Crystal  Space group  Case  Theory  Energy of formation [eV per atom]  experiment
NaGa(SO$_{4}$)$_{2}$  C2/m, No. 12  -  r²SCAN  -1.74  -
NaCrTe2  P-3m1  -  r2SCAN+rVV10  -0.75  -
CuNbF6  R-3  -  r2SCAN+D4  -2.83  -
In$_{3}$AlSe$_{6}$  P1, No. 1  -  r2SCAN+rVV10  -0.76  -
orthorhombic potassium aluminate  -  -  r²SCAN  -2.81  formation enthalpy = -1141 kJ/mol (298 K)
Ca3Bi2  P-3m1  -  PBEsol  -0.88  formation enthalpy = -448 kJ/mol, or -0.928 eV/atom (La2O3 type (D5_2), 298 K)
K$_{2}$PtS$_{2}$  Immm, No. 71  -  r²SCAN  -1.12  -
Li$_{2}$CoP$_{2}$  P-4m2, No. 115  -  r²SCAN  -0.29  -
silver(II) oxide  P4$_{2}$/mmc, No. 131  -  PBEsol  -0.12  Ag2O2 (P21/c): formation enthalpy = -24.28 kJ/mol
TlCrS$_{2}$  R-3m, No. 166  -  r²SCAN  -0.83  -
K$_{2}$AuAs  Cmcm, No. 63  -  r2SCAN+rVV10  -0.60  -
LaNiSn$_{3}$  I4mm, No. 107  no spin  r²SCAN  -0.53  -
barium nitride hydride  R-3m, No. 166  -  r²SCAN  -0.67  -
Sn$_{5}$AsSe$_{4}$  I4/m, No. 87  -  r²SCAN  -0.32  -
Pd$_{5}$TlSe  P4/mmm, No. 123  -  r2SCAN+rVV10  -0.27  -
ZrMoSi  P-62m  -  r²SCAN  -0.67  -
CsLiTeO$_{3}$  R3m, No. 160  -  BEEF-vdW  -1.59  -
In$_{10}$Pb$_{3}$Te$_{3}$  P4/mmm, No. 123  -  r2SCAN+rVV10  -0.15  -
ScTi4C2N3  R-3m  -  r²SCAN  -1.64  -
CePt$_{5}$Si  P4/mmm, No. 123  -  r²SCAN  -0.91  -
BaSi2-type barium digermanide  -  -  r2SCAN+rVV10  -0.64  -
IrPtSnSb  P3m1, No. 156  -  r²SCAN  -0.40  -
CaB$_{8}$O$_{6}$  R-3m, No. 166  -  r²SCAN  -1.74  -
PbBi$_{2}$MgTe$_{5}$  P3m1, No. 156  -  r²SCAN  -0.48  -
orthorhombic indium monosulfide  Pnnm, No. 58  -  optB86b-vdW  -0.57  formation enthalpy = -133.9 kJ/mol (298 K)
yttrium monocarbide  Pnma, No. 62  -  r²SCAN  -0.31  -
Li2S  P42/mnm  -  r2SCAN+rVV10  -1.39  Li2S (Fm-3m): formation enthalpy = -440 kJ/mol (298 K, thermochemical tables)
RbCu4PoS2  P4/mmm  -  r²SCAN  -0.43  -
CuBe  P213  -  r²SCAN  -0.03  -
HfSiTe4  Cmc21  -  HSE06+D3  -0.55  -
defect stannite HgIn$_{2}$Te$_{4}$  -  -  r2SCAN+rVV10  -0.38  -
zirconium silicon telluride  P4/nmm, No. 129  -  r2SCAN+D4  -0.91  -